When a freestanding sheet of alpha-MoO3 (1 monolayer) is calculated with r2SCAN+rVV10, the calculated band gap is 1.95 eV. Experimentally, bulk MoO3 (Pnma) has an optical gap of 3.05 eV (direct edge, optical spectra).

We ran GGA-PBEsol on Ga_Ge (next to 3 Ge and 1 Sn) in rhombohedral SnGe2C [R3m] (1/14 substitution) and found that its substitution energy E_sub is 0.04 eV.

When fcc Au is calculated with rSCAN, the N(E) within ~0.2 eV of E_F is 0.261 states/eV per atom and the average electron speed at the Fermi level is 14.53 10⁵ m/s.

We ran PET-OMat-S (machine-learned potential) on the (0 0 1) face of tetragonal LaNiBN [P4/nmm] (14.7-Å-thick slab) and found that its surface energy γ is 0.74 J m-2.

We ran PET-MAD-S 1.6 (machine-learned potential) on V_Ti^{0} in trigonal HfZrTiN3 [P3m1] (24-site supercell, all Δμ = 0 relative to the elemental phases) and found that its E_f is 2.89 eV.

When a neutral As vacancy (6-fold site) in Sc2ZrAs2Se2 [Pmmm] (28-atom cell, from the pure elements) is calculated with DFT-LDA, the E_f is 3.52 eV.

We ran GGA-PBEsol on TiRh [P-6m2] and found that its cell volume per atom is 14.6 Å³ per atom. As measured, TiRh (P4/mmm) has a volume of 14.95 Å³/atom (diffraction).

When a sheet of Hf2N2ClBr [R3m] (1 layer) is calculated with DFT-LDA, the energy of cleavage is 0.21 J m-2.

When Sn_Ga in rhombohedral MnGa4 [R-3m] (1/24 substitution) is calculated with DFT-LDA, the N(E) within ~0.4 eV of E_F is 0.447 states/eV per atom, the total spin magnetic moment of the cell is 0.000 Bohr magnetons and the max. atomic spin moment m_s is 1.064 Bohr magnetons.

We ran PBEsol+D3 on a freestanding sheet of epsilon-GaTe (N = 2 layers) (remark: doubtful) and found that its ionization potential is 4.76 eV. Experiment gives GaTe (C2/m) an ionisation energy of 4.95 eV.

When trigonal Ga2AlAs3 [P3m1] is calculated with SevenNet-l3i5 (machine-learned potential), the cell volume per atom is 23.8 Å³ per atom.

When orthorhombic VNbO4 [Pmma] is calculated with DFT-LDA, the N(E) within ~0.4 eV of E_F is 0.408 states/eV per atom, the spin polarization ratio near the Fermi energy is 49.89 % and the max. atomic spin moment m_s is 1.404 Bohr magnetons.

We ran GGA-PBEsol on the (1 0 0) face of tetragonal LiFeP [P4/nmm] (5.5-Å-thick slab) (remark: doubtful) and found that its N(E) within ~0.2 eV of E_F is 0.929 states/eV per atom.

We ran GGA-PBE on V_Ga^{0} in spinel MgGa2O4 (supercell of 28 atoms) and found that its total spin magnetic moment of the cell is 2.999 Bohr magnetons and its max. atomic spin moment m_s is 0.379 Bohr magnetons.

We ran PET-MAD-S 1.6 (machine-learned potential) on tetragonal TiTaRu2 [P4/mmm] (remark: without LO-TO splitting) and found that its highest phonon wavenumber at q = 0 (without LO–TO splitting) is 235 cm-1.

When orthorhombic ordered Al0.25In0.75Sb0.5As0.5 [Cmm2] is calculated with GGA-PBE, the AlIn3As4–AlIn3Sb4 mixing energy (P-43m endmembers as reference) is 22.69 meV atom⁻¹ and the frequency of the highest optical mode at Γ in the computed cell is 290.7 cm-1.

We ran SevenNet-l3i5 (machine-learned potential) on NbWMo2Ge4Si4 [P1] and found that its heat of formation is -0.28 eV atom⁻¹.

When the (0 1 0) face of orthorhombic Fe3CoPdNi [Amm2] (5.5-Å-thick slab) is calculated with EAM (force field), the surface energy γ is 1.72 J m-2.

When a film with its surfaces parallel to the (11-20) planes of AuPdSn2 (approx. thickness 8 Å, In instead of the outermost Sn) is calculated with r²SCAN, the N(E) within ~0.2 eV of E_F is 0.469 states/eV per atom.

We ran GGA-PBEsol on rhombohedral Cs2SBr3I3 [R3m] (remark: doubtful) and found that its CBM effective mass is 0.29 mₑ.

When Cd3F2Br3Cl [Fmm2] is calculated with GGA-PBE (remark: doubtful), the harmonic mean of the directional hole effective masses is 1.657 mₑ.

We ran GGA-PBE on Au_Tl (next to 8 Sc and 4 V) in tetragonal Sc3V3Tl2C2 [P-4m2] (dopant: Au, 25%) and found that its unit cell dimension a is 4.310 angstrom, its unit-cell parameter c is 8.579 angstrom, its mean dopant–neighbour distance over the 12 closest atoms is 3.054 angstrom and its ΔV_atom/V_atom is -1.229 %.

We ran GGA-PBEsol on As_Sb^{0} (site 2 of 4) in monoclinic InGaAlSb2As [Pm] (24-site supercell, all Δμ = 0 relative to the elemental phases) and found that its E_f is -0.39 eV.

When Pb6S5Se [C2/m] is calculated with GGA-PBEsol, the unit cell dimension a is 13.28 angstrom, the lattice parameter b is 5.936 angstrom, the unit-cell parameter c is 8.399 angstrom, the ρ is 7.841 g/cm3, the average nearest-neighbor distance is 2.947 angstrom and the β angle of the conventional unit cell is 108.4 °.